Calculated properties

At the GGA-PBEsol level, IrNi4CuAl4 (Cm) (-1.5% biaxial strain in the (100) plane) shows a unit-cell parameter a of 13.25 Å, a unit cell dimension b of 3.818 Å, a cell parameter along the c axis of 4.945 Å, a crystallographic density Dx of 8.430 g/cm3, an average nearest-neighbor distance of 2.434 Å and a d_min(Cu–first shell) of 2.440 Å.
According to r2SCAN+rVV10, Cr2OSBr2 (Pmmn, orthorhombic) (at p = 0.5 GPa) has a unit-cell parameter a of 3.373 Å, a unit cell dimension b of 4.441 Å, a cell parameter along the c axis of 15.89 Å, a crystallographic density Dx of 4.351 g/cm3, an average nearest-neighbor distance of 2.279 Å and a d_min(Cr–first shell) of 2.094 Å.
At the r2SCAN meta-GGA level, ordered SrAu5Al0.5Ga0.5 (P-4m2, tetragonal) (uniaxial strain ∥ [001]: -2%) shows a unit-cell parameter a of 7.255 Å, a cell parameter along the c axis of 5.220 Å, a crystallographic density Dx of 13.55 g/cm3, an average nearest-neighbor distance of 2.794 Å, a d_min(Au–first shell) of 2.610 Å and a longest Au–X distance (X = first-shell neighbor) of 3.286 Å.
According to r2SCAN+D3(BJ), C6H8N2O2 (P21/c) (remark: doubtful) has a unit-cell parameter a of 3.969 Å. In experiments on it, a = 3.997, b = 8.918, c = 8.925 Å (single crystal, 173 K, single-crystal X-ray diffraction, on the paper's own axes).
At the GGA-PBEsol level, MgCo6GaC2 (Fm-3m, cubic) (uniaxial strain ∥ [111]: -3%) shows a unit-cell parameter a of 7.388 Å, a crystallographic density Dx of 7.779 g/cm3, an average nearest-neighbor distance of 1.993 Å, a d_min(Co–first shell) of 1.845 Å, a longest Co–X distance (X = first-shell neighbor) of 1.849 Å and an avg. transverse strain εT of 1.014 %.
According to GGA-PBEsol, Fe2Co2Al3Si (P4/mmm, tetragonal) (P4/mmm chemical order, 8% hetero-pairs) has a unit-cell parameter a of 2.809 Å, a cell parameter along the c axis of 22.46 Å, a crystallographic density Dx of 6.346 g/cm3 and an average nearest-neighbor distance of 2.406 Å.
At the r2SCAN+D3(BJ) level, HfH2Se2 (C2/m, monoclinic) shows a unit-cell parameter a of 6.487 Å, a unit cell dimension b of 3.747 Å, a crystallographic density Dx of 5.354 g/cm3, an average nearest-neighbor distance of 1.895 Å and a β angle of the conventional unit cell of 90.86 deg.
At the HSE06 hybrid DFT level, Y3AlTe6 (R-3) (at 2 GPa) shows a unit-cell parameter a of 7.315 Å, a cell parameter along the c axis of 19.91 Å, a crystallographic density Dx of 5.718 g/cm3, an average nearest-neighbor distance of 2.860 Å, a d_min(Te–first shell) of 2.788 Å and a longest Te–X distance (X = first-shell neighbor) of 3.060 Å.
According to HSE06 hybrid DFT, Rb2Al2BiAsH2 (Pm, monoclinic) has a unit-cell parameter a of 7.012 Å, a unit cell dimension b of 12.91 Å, a cell parameter along the c axis of 7.384 Å, a crystallographic density Dx of 4.065 g/cm3, an average nearest-neighbor distance of 2.178 Å and a β angle of the conventional unit cell of 110.5 deg.
According to GGA-PBEsol, Mo2CoAg (Pmm2, orthorhombic) has a unit-cell parameter a of 2.666 Å, a unit cell dimension b of 4.369 Å, a cell parameter along the c axis of 4.856 Å, a crystallographic density Dx of 10.53 g/cm3 and an average nearest-neighbor distance of 2.662 Å.
According to HSE06+D3, C2H6Zn (P2_1/c, monoclinic) has a unit-cell parameter a of 7.211 Å, a unit cell dimension b of 7.391 Å, a cell parameter along the c axis of 7.862 Å, a crystallographic density Dx of 1.766 g/cm3, an average nearest-neighbor distance of 1.187 Å and a β angle of the conventional unit cell of 121.1 deg.
At the HSE06 hybrid DFT level, zinc-blende BeSe (F-43m) (-2% biaxial strain in the (111) plane) shows a unit-cell parameter a of 5.088 Å, a crystallographic density Dx of 4.438 g/cm3, an average nearest-neighbor distance of 2.196 Å, a d_min(Be–first shell) of 2.196 Å, a longest Be–X distance (X = first-shell neighbor) of 2.225 Å and an out-of-plane strain normal to (111) of 0.775 %. When unstrained BeSe (cF8, F-43m) is measured, a = 5.14 Å. When unstrained BeSe (sphalerite, F-43m) is measured, the density is 4.315 g/cm³.
According to r2SCAN meta-GGA, Pt2Cu3Al2 (R3m, rhombohedral) has a unit-cell parameter a of 2.767 Å, a cell parameter along the c axis of 43.36 Å, a crystallographic density Dx of 11.00 g/cm3 and an average nearest-neighbor distance of 2.583 Å.
At the HSE06 hybrid DFT level, CuNbO3 (C2/m, monoclinic) shows a unit-cell parameter a of 9.541 Å, a unit cell dimension b of 8.534 Å, a cell parameter along the c axis of 6.881 Å, a crystallographic density Dx of 4.850 g/cm3, an average nearest-neighbor distance of 1.841 Å and a β angle of the conventional unit cell of 88.33 deg. When it is measured, a = 9.499, b = 8.439, c = 6.768 Å (powder X-ray diffraction, on the paper's own axes).
According to r2SCAN meta-GGA, TaTiMoPd (P4mm) has a unit-cell parameter a of 3.224 Å, a cell parameter along the c axis of 6.234 Å, a crystallographic density Dx of 11.05 g/cm3, an average nearest-neighbor distance of 2.737 Å, a d_min(Mo–first shell) of 2.721 Å and a longest Mo–X distance (X = first-shell neighbor) of 3.224 Å.
According to r2SCAN meta-GGA, Sn3Ge2Si7 (P3m1, trigonal) (-1% biaxial strain parallel to (11-20)) has a unit-cell parameter a of 4.052 Å, a cell parameter along the c axis of 19.80 Å, a crystallographic density Dx of 4.086 g/cm3, an average nearest-neighbor distance of 2.416 Å, a d_min(Si–first shell) of 2.326 Å and a longest Si–X distance (X = first-shell neighbor) of 2.584 Å.